Calculated properties

According to vdW-DF-cx, WVSe4 in P-6m2 (remark: doubtful: it includes the strain energy of another functional's geometry) has an enthalpy of formation of -0.62 eV/atom.

According to PET-OMat-S (machine-learned potential), tetragonal MnZnSb$_{2}$ in No. 129 (remark: not the ground state) has an enthalpy of formation of 0.16 eV/atom.

At the PET-MAD-S 1.6 (machine-learned potential) level, hexagonal Na$_{6}$PBi in No. 187 shows an enthalpy of formation of -0.46 eV/atom.

According to PET-MAD-S 1.6 (machine-learned potential), rhombohedral Ga$_{3}$In$_{4}$P$_{7}$ in No. 160 has an enthalpy of formation of -0.40 eV/atom.

According to AM05, MnPdCo2Ni4 in Pmm2 (remark: doubtful: it includes the strain energy of another functional's geometry) has an enthalpy of formation of 0.04 eV/atom.

According to SevenNet-l3i5 (machine-learned potential), rhombohedral hafnium zirconate in No. 166 has an enthalpy of formation of -3.37 eV/atom.

According to DFT (r2SCAN), CuZnO2 in C2/m has an enthalpy of formation of -1.01 eV/atom.

According to PET-OMAD-S (machine-learned potential), SrAlGeH in P3m1 has an enthalpy of formation of -0.54 eV/atom.

At the DFT (LDA) level, Sr3HfZr2O9 in P4/mmm (remark: doubtful: it includes the strain energy of another functional's geometry) shows an enthalpy of formation of -3.79 eV/atom.

At the SCAN level, orthorhombic SnSi in No. 24 (remark: doubtful: it includes the strain energy of another functional's geometry) shows an enthalpy of formation of 0.16 eV/atom.

At the PW91 level, trigonal Sn$_{2}$K$_{2}$PSb in No. 156 (remark: doubtful: it includes the strain energy of another functional's geometry) shows an enthalpy of formation of -0.34 eV/atom.

At the DFT (r2SCAN) level, Co2CuAl3 in C2/m (remark: doubtful: it includes the strain energy of another functional's geometry) shows an enthalpy of formation of -0.16 eV/atom.

According to MS2, rhombohedral Zr$_{6}$CN$_{3}$ in No. 146 (remark: doubtful: it includes the strain energy of another functional's geometry) has an enthalpy of formation of -1.33 eV/atom.

At the DFT (r2SCAN) level, tetragonal TiZrN$_{2}$ in No. 123 shows an enthalpy of formation of -1.87 eV/atom.

At the optB86b-vdW level, NaCl-type yttrium monoarsenide (remark: doubtful: it includes the strain energy of another functional's geometry) shows an enthalpy of formation of -1.61 eV/atom. Measurements on it find a formation enthalpy of -324 kJ/mol (298 K, thermochemical tables).

According to PET-OMat-S (machine-learned potential), zinc-blende MnN in F-43m has an enthalpy of formation of -0.40 eV/atom.